PBEsol+D3(BJ) predicts that montroydite (HgO) (Pnma) (remark: doubtful: it relaxed to a cell whose proportions differ from the given one's by over 8%) has a lowest zone-center optical phonon frequency (negative if imaginary) of 42.72 cm⁻¹.
DFT (PBEsol) predicts that YAgSSe (No. 35) ([010] axis strained uniaxially by +2.25%) has a strain energy Es of 3.001 meV atom⁻¹ and a uniaxial stress σ (positive in tension) of 1.914 GPa.
Measurements on unstrained NbN (P63/mmc) find a volume of 10.55 Å³/atom (diffraction). r2SCAN meta-GGA predicts that anti-NiAs-type NbN (+1% (11-20) biaxial strain) has a mean atomic volume of 10.8 Å³ per atom.
DFT (PBEsol) predicts that MgCd4ZnTe6 (No. 156) has a lowest zone-center optical phonon frequency (negative if imaginary) of 18.61 cm⁻¹.
GAM predicts that Be2GeSiP4 (No. 82) has an electron effective mass m* of 0.35 m_e.
r2SCAN meta-GGA predicts that RuZn2 (No. 123) (remark: without LO-TO splitting) has an ω_max(Γ) of 275 cm⁻¹.
HSE06 hybrid DFT gives Pd3Au3Cu3InSn2 (No. 2) a mean atomic volume of 16.3 Å³ per atom.
DFT (PBEsol) predicts that KLi2F3 (Immm) (remark: without LO-TO splitting) has an ω_max(Γ) of 471 cm⁻¹.
r2SCAN meta-GGA gives NiAgCu3 (No. 160) a magnetic moment of 0.08 Bohr magnetons per atom.
SevenNet-l3i5+D3(BJ) (machine-learned potential) gives TaNb2Sb3 (No. 44) an E_form of -0.13 eV atom⁻¹.
PET-MAD-S 1.6 (machine-learned potential) predicts that Li5HF4 (No. 166) (+1% (0001) biaxial strain) has a strain energy Es of 0.781 meV atom⁻¹ and an average in-plane stress (tensile positive) of 1.539 GPa.
TM gives MnFeSi4 (No. 123) a mean density of states in a window of roughly ±0.4 eV centred on EF of 0.449 states/eV per atom, a spin polarization around the Fermi energy of -29.16 % and a maximum local spin moment of 0.589 Bohr magnetons.
EAM (force field) gives NiPt2Au9 (No. 12) (+1.5% (001) biaxial strain) a strain energy Es of 4.474 meV atom⁻¹ and an average in-plane stress (tensile positive) of 2.811 GPa.
DFT (PBEsol) gives Zn5Si (No. 189) a mean atomic volume of 14.6 Å³ per atom.
rev-vdW-DF2 predicts that Cu2SbTe (No. 38) has a mean atomic volume of 21.7 Å³ per atom.
OFR2 gives Ti3MoC3N (No. 38) a mean density of states in a window of roughly ±0.2 eV centred on EF of 0.377 states/eV per atom.
r2SCAN meta-GGA gives BaY2O3 (C2/m) a mean atomic volume of 15.9 Å³ per atom.
r²SCAN+rVV10 gives WF5 (No. 15) (+2.4% (001) biaxial strain) a longest center-to-vertex distance in the W coordination polyhedron of 1.980 Å and a strain perpendicular to the (001) plane of -0.340 %.
r2SCAN meta-GGA gives cubic Ca2Sn a Poisson's ratio (Hill) of 0.217, a longitudinal sound speed in the polycrystalline material of 4.568 km s⁻¹, an aggregate shear-wave velocity VS of 2.747 km s⁻¹ and an elastic Debye temperature θD of 274.2 K.
DFT-LDA predicts that FeNi2MgN (No. 123) has a mean density of states in a window of roughly ±0.2 eV centred on EF of 1.001 states/eV per atom, a spin polarization around the Fermi energy of -7.11 % and a maximum local spin moment of 1.387 Bohr magnetons.
PET-OMat-S (machine-learned potential) gives B2 NiMn (No. 221) (+1.6% strain along [110], no Poisson relaxation) (remark: without LO-TO splitting) an ω_max(Γ) of 242 cm⁻¹.
DFT (PBEsol) gives CaHOF (No. 31) an ε(0) of 7.3.
In the lab, CaMn2Bi2 (P-3m1) shows an ordered moment of 3.85 μB (for Mn, at 5 K, by neutron diffraction, on a powder). SCAN gives CaMn2Bi2 (No. 164) (remark: not the ground state) a mean density of states in a window of roughly ±0.2 eV centred on EF of 0.339 states/eV per atom, a spin polarization around the Fermi energy of -68.82 % and a maximum local spin moment of 4.421 Bohr magnetons.
GW (G₀W₀@r²SCAN) predicts that KAlTe2 (No. 140) has a computed direct gap Eg,dir of 3.133 eV.